Computed values

PBEsol run on SnC2O6 in C222 finished: reciprocal of the direction-averaged inverse hole effective mass = 2.292 m_e
PBE run on AlYO3 in P3m1 finished: ΔHf = -2.97 eV per atom; vs measured: AlYO3 (perovskite, Pnma): formation enthalpy -1813.4 kJ/mol, or -3.7589 eV/atom (298 K)
PET-OMat-S (machine-learned potential) run on Au2PbGeSe4 in I-4 finished: volume = 29.1 A^3/atom
PET-OMat-S (machine-learned potential) run on CrB-type calcium monosilicide in Cmcm, at 8 GPa finished: volume = 21.1 A^3/atom; vs measured: CaSi (Cmcm) at ambient pressure: volume 24.22 Å³/atom (diffraction)